DFT results

HSE06 hybrid DFT run on rhombohedral K₂BaMo₂O₈ [R-3m, rhombohedral], -1% strain applied along the [1-100] axis finished: calculated minimum direct band gap = 6.129 eV
HSE06 hybrid DFT run on rutile stannic oxide, -1% (110) biaxial strain finished: calculated minimum direct band gap = 3.013 eV; vs measured: unstrained SnO2 (P42/mnm): band gap 3.6 eV (300 K, optical)
PBE0 run on trigonal In₂Al₄P₃As₃ [P3m1, trigonal], +1% (0001) biaxial strain finished: calculated minimum direct band gap = 2.408 eV
HSE06 hybrid DFT run on trigonal GaAl₂PAs₂ [P3m1, trigonal], +2.4% (0001) biaxial strain finished: calculated minimum direct band gap = 1.888 eV, energy relative to the unstrained structure = 13.70 meV atom⁻¹, average in-plane stress (tensile positive) = 4.040 GPa
evGW0@PBEsol run on CdZnTe2 [R3m] finished: calculated minimum direct band gap = 1.658 eV
r2SCAN meta-GGA run on rhombohedral ordered PbS₀.₂₅Se₀.₇₅ [R3m, rhombohedral] finished: calculated minimum direct band gap = 1.643 eV
HISS run on rhombohedral CaSrSeTe [R3m, rhombohedral] finished: calculated minimum direct band gap = 3.621 eV
r2SCAN meta-GGA run on hexagonal YSH [P-6m2, hexagonal] finished: calculated minimum direct band gap = 2.607 eV
HSE06 hybrid DFT run on trigonal Ba₂ZnH₆ [P-3m1, trigonal], -1.2% (0001) biaxial strain finished: calculated minimum direct band gap = 2.775 eV
HSE06 hybrid DFT run on monoclinic Ca₂SiF₈ [C2/m, monoclinic], in the Sr₂SiF₈ lattice finished: calculated minimum direct band gap = 8.841 eV
DD-PBE0 run on BaSrLaTaO6 [Cm] finished: calculated minimum direct band gap = 6.011 eV
DFT-LDA run on rhombohedral ordered In₀.₅Ga₀.₅Se [R3m, rhombohedral] finished: calculated minimum direct band gap = 0.338 eV
DD-r2SCANH run on rhombohedral B₂AsSb [R3m, rhombohedral] finished: calculated minimum direct band gap = 1.823 eV
HSE06 hybrid DFT run on Cs4BeSb2 [R-3m] finished: calculated minimum direct band gap = 1.784 eV
HISS+SOC run on tetragonal Cu₄TiTe₄ [I-42m, tetragonal], -0.75% strain applied along the [110] axis finished: calculated minimum direct band gap = 1.879 eV
HSE06 hybrid DFT run on Al3N2P [I-4m2] finished: calculated minimum direct band gap = 1.452 eV